First-principles data

orthorhombic KNaSe [Pnma] by r2SCAN+rVV10 -> volume 27.4 Å³/atom; vs experiment: volume 28.00 Å³/atom (diffraction)
orthorhombic KCuZrS3 [Cmcm] by derived from perturbation theory for the dielectric response (r2SCAN) -> largest principal refractive index 2.95, largest principal Born charge of Zr 7.74 e
cubic ZrCu2Cd [Fm-3m] by anisotropic Eliashberg theory in r2SCAN -> superconducting temperature by anisotropic Eliashberg theory in r2SCAN 0.0 K
tetragonal ThRu2Si2 [I4/mmm] by r2SCAN, from the optical spectrum -> plasma energy of the free electrons 4.48 eV